Simulation summary

| Formula | Symmetry | Case | Theory | Remark | Result | experiment |
|---|---|---|---|---|---|---|
| tetragonal InGa₆P₇ | I4̄m2 | (110) in-plane biaxial strain of -1% | HSE06 | - | calculated E_gap 2.1 eV | - |
| ferroelectric perovskite CdTiO₃ | Pna2₁ | (010) in-plane biaxial strain of -1.5% | PET-OMat-S (machine-learned potential) | - | strain-induced change in total energy 3.872 meV atom⁻¹; average in-plane stress (tensile positive) -3.681 GPa | - |
| tetragonal UCuAs₂ | P4/nmm | (001) in-plane biaxial strain of +1.5% | PBEsol | doubtful: differences from other cells or methods may come from unequal k-meshes, smearings or other settings | maximum local spin moment 1.828 Bohr magnetons | - |
| tetragonal Cs₂TlCl₅ | I4mm | - | LDA | - | mean atomic volume 32 Å3/atom | Cs2TlCl5 (Pnma): volume = 32.49 Å³/atom (diffraction) |
| orthorhombic WGeO₄ | Pnna | (001) in-plane biaxial strain of +1% | PET-MAD-S 1.6 (machine-learned potential) | - | mean atomic volume 13 Å3/atom | - |
| tetragonal MnAg₉Au₂ | P4/mmm | - | revTPSS | - | mean atomic volume 17 Å3/atom | - |
| monoclinic Al₂Se₃S₂ | Cm | -2% strain applied along the [010] axis | r2SCAN+D3(BJ) | - | electron effective mass m* 0.64 m₀ | - |
| triclinic Zr₁₀CrW | P1̄ | (001) in-plane biaxial strain of -0.8% | r2SCAN | - | strain perpendicular to the (001) plane 0.802 % | - |
| ScAg2O4 | I41/a | - | PBEsol | - | mean atomic volume 11 Å3/atom | - |
| tetragonal ordered PbZr₀.₅Ti₀.₅O₃ | P4/mmm | - | mBJ | - | calculated E_gap 2.4 eV | - |
| CsCl-type RhIn | Pm3̄m | (110) in-plane biaxial strain of +1% | r2SCAN | - | mean atomic volume 17 Å3/atom | unstrained RhIn (Pm-3m): volume = 16.32 Å³/atom (diffraction) |
| Mg2La3YO8 | Amm2 | - | PBEsol | - | photon energy at which the absorption coefficient reaches 10 μm⁻¹ 4.594 eV; reflectance R at λ = 589 nm 15.59 %; refractive index n (λ = 589 nm) 2.305; k (589 nm) 0.000; refractive index n (λ = 193 nm) 2.526; k (193 nm) 1.179 | - |